Task: estimate the DFT (r2SCAN) result for Cu₃Ga (Pmmn).
Answer: volume 12.1 A^3/atom

Q: What does DFT (r2SCAN) give for RuB₁₄₄O₂₃ (P3m1)?
A: The volume is 7.3 A^3/atom.

Task: estimate the DFT (r2SCAN) result for La₄Ti₃O₁₂ (R-3).
Answer: volume 12.3 A^3/atom
In experiments on it, the volume is 12.33 Å³/atom (diffraction).

Task: estimate the r2SCAN+rVV10 result for Sr7Sn10As12 (P2/m).
Answer: volume 28.0 A^3/atom

Task: estimate the DFT (r2SCAN) result for NaSnSb₂ (I-42d).
Answer: volume 31.2 A^3/atom

Q: What does r2SCAN+D4 give for GaGeH₃CO₃ (R-3)?
A: The volume is 11.8 A^3/atom.

Task: estimate the r2SCAN+rVV10 result for AgGaP₂S₆ (P-31c).
Answer: volume 20.5 A^3/atom

Q: What does DFT (r2SCAN) give for La3GaHf5Se3S10 (C2/m)?
A: The volume is 23.7 A^3/atom.

Q: What does DFT (r2SCAN) give for K₂SnF₄ (Cc)?
A: The volume is 18.3 A^3/atom.

Q: What does HSE06+D3 give for CuAs11S12Br12 (P1)?
A: The volume is 24.3 A^3/atom.

Task: estimate the DFT (r2SCAN) result for Sr₂Bi₂O₂Se₃ (C2/m).
Answer: volume 24.8 A^3/atom
As measured, Sr2Bi2O2Se3 (P21/c) has a volume of 24.33 Å³/atom (295 K, diffraction).

Q: What does DFT (r2SCAN) give for Sm₂Ni₂Si₂Br (P-4m2)?
A: The volume is 21.2 A^3/atom.

Task: estimate the DFT (r2SCAN) result for Mn₂CoGe (P4/nmm).
Answer: volume 12.7 A^3/atom

Task: estimate the r2SCAN+rVV10 result for CuGaTeSe (I2₁2₁2₁).
Answer: volume 24.2 A^3/atom

Task: estimate the r2SCAN+rVV10 result for Ba2SnSe3F2 (Pnma).
Answer: volume 25.3 A^3/atom
As measured, it has a volume of 25.42 Å³/atom (diffraction).

Q: What does DFT (r2SCAN) give for TbCu₄Ag (F-43m)?
A: The volume is 14.8 A^3/atom.

Q: What does DFT (r2SCAN) give for Ir2Au2Be3 (I4/mmm)?
A: The volume is 12.3 A^3/atom.

Q: What does DFT (r2SCAN) give for RbTi5N6 (P-3m1)?
A: The volume is 10.8 A^3/atom.

Q: What does DFT (r2SCAN) give for Ti₃S₄ (C2/m)?
A: The volume is 17.2 A^3/atom.

Q: What does DFT (r2SCAN) give for Sr5Ti4TaN10 (P4/n)?
A: The volume is 14.8 A^3/atom.

Task: estimate the DFT (LDA) result for Mg₃Cu₂ (P4₁32).
Answer: volume 15.6 A^3/atom

Q: What does HSE06+D3 give for silver metasilicate (Ag₂SiO₃) (Cmc2₁)?
A: The volume is 13.3 A^3/atom.
Measurements on Ag2SiO3 (P212121) find a volume of 13.35 Å³/atom (diffraction).

Task: estimate the DFT (r2SCAN) result for Bi₂Mg₃O₆ (C2/m).
Answer: volume 17.6 A^3/atom

Task: estimate the DFT (r2SCAN) result for LaNb₃O₉ (C2/m).
Answer: volume 14.1 A^3/atom